When Hf6Ge in C2/m is calculated with DFT (r2SCAN), the density is 12.93 g/cm³, the energy above competing phases is 52 meV/atom, the cohesive energy is 6.26 eV/atom and the states at Fermi level is 0.61 per eV per atom.

We ran DFT (r2SCAN) on Dy2 Ge1 O6 Pd1 in No. 14 (remark: 4f levels left out) and found that its theoretical band gap is 2.31 eV.

We ran DFT (r2SCAN) on the (11-1) surface of Pb2ScOsO6 in C2/m and found that its surface energy is 0.92 J/m².

We ran DFT (r2SCAN) on As1 Mn2 Ni2 Sb1 in No. 216 and found that its density is 7.38 g/cm³, its energy above competing phases is 18 meV/atom, its cohesive energy is 3.91 eV/atom and its states at Fermi level is 0.31 per eV per atom.

We ran r2SCAN+rVV10 on Au1 F2 Sb1 in No. 12 and found that its energy of formation is -1.39 eV per atom.

We ran r2SCAN+rVV10 on P2 Pt1 S1 Y2 in No. 6 and found that its volume is 19.4 Å³ per atom.

When Fe4 Ir6 Sn8 Ta7 Ti1 in No. 115 (double counting: fixed, bands: r2scan, kelvin: 600) is calculated with r2SCAN+DMFT at 600 K with a fixed double counting, paramagnetic, the paramagnet's gap by DMFT is 0.0 eV, the paramagnet's largest lasting local moment along one axis by DMFT is 0.60 μB and the largest instantaneous local moment along one axis by DMFT is 1.75 μB.

We ran DFT (r2SCAN) on Pd2SnF12 in R-3 and found that its energy of formation is -1.73 eV per atom.

When Zn2ZrGeN4 in Pc is calculated with DFT (r2SCAN), the theoretical band gap is 1.66 eV.

We ran r2SCAN+rVV10 on BiCuVO6 in P-1 and found that its net moment is 0.00 μB per atom.

When B2 Fe1 Nb1 in No. 62 is calculated with DFT (PBEsol), the shear modulus is 189 GPa and the Young's modulus is 464 GPa.

We ran r2SCAN+rVV10 on Bi2 Ge1 Hg1 in No. 122 and found that its volume is 34.4 Å³ per atom.

We ran r2SCAN+U on Fe9 Mg3 O16 in No. 122 and found that its energy of formation is -1.96 eV per atom.

When thio-LISICON Li4GeS4 is calculated with r2SCANh, the volume is 18.6 Å³ per atom. As measured, Li4GeS4 (Pnma) has a volume of 18.59 Å³/atom (diffraction).

When Ba2 F7 Mn1 in No. 14 is calculated with r2SCAN+U, the energy of formation is -3.67 eV per atom.

When Si3 W1 in No. 139 is calculated with DFT (r2SCAN), the energy of formation is 0.07 eV per atom.